Simulation summary

When WMo₃N₂ (space group Imm2) (-1.6% equibiaxial strain in (100)) is calculated with DFT (PBE), the lattice parameter a is 4.252 Å, the cell parameter along the b axis is 4.173 Å, the c-axis length is 8.104 Å, the ρ is 11.54 g/cm^3, the mean nearest-neighbour distance is 2.090 Å and the shortest N–neighbor distance in the first coordination shell is 2.087 Å. We ran DFT (PBEsol) on C15 HfNi2 (space group Fd-3m) and found that its mean atomic volume is 13.3 Å^3/atom. In experiments on it, the volume is 13.72 Å³/atom (diffraction). When Rb₂CaHfSe₄ (space group C2/m) (under uniaxial strain of +3.6% in the [100] direction, other dimensions fixed) is calculated with DFT (PBEsol), the mean nearest-neighbour distance is 2.897 Å, the shortest Rb–neighbor distance in the first coordination shell is 3.392 Å and the d_max from Rb to its first coordination shell is 3.505 Å. When orthorhombic ZnGeN2 (space group Pna21) (-1% biaxial strain in the (001) plane) is calculated with DFT (PBE), the d_max from Zn to its first coordination shell is 2.060 Å and the out-of-plane strain normal to (001) is 0.463 %. When LiNiZn₂ (space group Fm3̄m) is calculated with DFT (PBEsol), the E_form is -0.24 eV per atom. We ran r2SCAN+D3(BJ)-ATM on NbO₂ (niobium dioxide) (space group P6₃/mmc) and found that its electronic density of states near the Fermi level (within about 0.2 eV) is 0.726 states/eV per atom. When coccinite (mercuric iodide) (+2.4% equibiaxial strain in (001)) is calculated with GW (G0W0@PBE), the calculated direct band gap is 1.912 eV. Experiment gives unstrained HgI2 (P42/nmc) a band gap of 2.13 eV. When YInO₃ (yttrium indium oxide) (space group R32) is calculated with r2SCAN meta-GGA (remark: doubtful), the directionally averaged hole effective mass (harmonic mean) is 1.732 mₑ. We ran SevenNet-0 (machine-learned potential) on Sr₂TiCrO₆ (space group P4/mmm) and found that its stiffness matrix element C44 is 79.16 GPa. We ran WC on Y2AuO4 (space group I4/mmm) (remark: without LO-TO splitting) and found that its top zone-centre optical mode is 724 1/cm. When Cs2LiSbI6 (space group Fm-3m) (+1.5% biaxial strain in the (001) plane, other dimensions held) is calculated with PBE+D4, the me* is 0.33 mₑ. We ran GLLB-SC on a 2D slab of In₃GaSe₄ (remark: doubtful) and found that its directionally averaged hole effective mass (harmonic mean) is 6.584 mₑ. We ran RPBE on a 2D slab of TiSnS₄ (fixed ZrSnS₄ cell) and found that its electron affinity χ is 6.32 eV. When Sc₃TaO₇ (space group C222₁) (biaxially strained by +1.6% in the (010) plane, cell otherwise fixed) is calculated with mBJ, the directionally averaged hole effective mass (harmonic mean) is 1.998 mₑ. When InGaAl₂N₄ (space group Pm) is calculated with DFT (PBEsol), the calculated direct band gap is 1.633 eV. When SnGeO₄ (space group I4₁md) is calculated with DFT (PBE), the lowest zone-centre optic mode frequency (negative when imaginary) is 122.7 1/cm. We ran PBE+D3 on a 2D slab of BiSbTe₃ (+3% in-plane biaxial strain) and found that its E(ε) − E(0) is 14.00 meV per atom and its mean in-plane stress (σxx + σyy)/2 (negative in compression) is 2.137 N/m. We ran DFT (PBEsol) on ZrHfSe4 (space group P-4m2) and found that its E_form is -1.07 eV per atom. We ran DFT-LDA on Pb₃SSe₂ (space group C2/m) (+2.4% equibiaxial strain in (001)) and found that its E(ε) − E(0) is 7.827 meV per atom and its average in-plane stress (tensile positive) is 1.954 GPa. We ran r2SCAN+rVV10 on GaAl₅P₃As₃ (space group P3m1) (-2% equibiaxial strain in (0001)) and found that its directionally averaged hole effective mass (harmonic mean) is 0.329 mₑ. We ran PBE+D3(BJ) on Mo₄S₇Se (space group Cm) (uniaxially strained by +0.5% along [010]) and found that its calculated direct band gap is 1.384 eV. When Bi3Te2O (space group P-3m1) is calculated with HSE06 hybrid DFT, the calculated Eg is 0.00 eV. We ran DFT (PBE) on BaNiOSe (space group Cmcm) (under uniaxial strain of +1% in the [100] direction, other dimensions fixed) and found that its electronic density of states near the Fermi level (within about 0.2 eV) is 0.687 states/eV per atom, its E(ε) − E(0) is 0.513 meV per atom and its uniaxial stress σ (positive in tension) is 1.042 GPa. We ran DFT (PBEsol) on β-lithium aluminide (space group Fd3̄m) and found that its electronic density of states near the Fermi level (within about 0.2 eV) is 0.198 states/eV per atom, its Fermi velocity averaged over the Fermi surface is 5.392 10⁵ m/s, its G_Hill is 34.74 GPa, its VRH-averaged elastic modulus E is 84.55 GPa, its stiffness matrix element C11 is 72.20 GPa and its stiffness matrix element C12 is 38.52 GPa. When C₂Si₃ (space group C2/m) is calculated with DFT (PBEsol), the mean distance between the carbon site and the 4 closest atoms is 1.904 Å. When HfZrGe2O8 (space group I-4) (+3% biaxial strain in the (001) plane) is calculated with DFT (PBE), the lattice parameter a is 5.048 Å, the c-axis length is 10.39 Å, the ρ is 6.814 g/cm^3, the mean nearest-neighbour distance is 1.883 Å, the shortest Hf–neighbor distance in the first coordination shell is 2.198 Å and the d_max from Hf to its first coordination shell is 2.254 Å. When Al2NP (space group P3m1) (at 15 GPa) is calculated with r2SCAN meta-GGA, the mean atomic volume is 13.5 Å^3/atom. When SnWO₅ (space group Pmc2₁) (+3% equibiaxial strain in (100)) is calculated with DFT (PBEsol), the mean atomic volume is 17.5 Å^3/atom. We ran DFT (PBEsol) on a 2D slab of W₂S₃Se (+1% in-plane uniaxial strain perpendicular to the shortest lattice vector, other dimensions fixed) and found that its mean nearest-neighbour distance is 2.421 Å, its thickness between the outermost atoms is 3.278 Å, its shortest S–neighbor distance in the first coordination shell is 2.399 Å and its d_max from S to its first coordination shell is 2.409 Å. When Sn₄S₇Se (space group Pm) is calculated with HSEsol, the calculated Eg is 1.49 eV. We ran PBE+D3(BJ) on MoReS₄ (space group P6̄m2) and found that its ρ is 6.674 g/cm^3, its mean nearest-neighbour distance is 2.398 Å, its lattice parameter a is 3.143 Å, its c-axis length is 11.94 Å and its mean distance between the sulfur site and the 3 closest atoms is 2.398 Å. When Ga₄Se₃S (space group P3m1) (biaxially strained by -3.6% in the (0001) plane, cell otherwise fixed) is calculated with PBE+D3(BJ), the lowest zone-centre optic mode frequency (negative when imaginary) is 24.01 1/cm.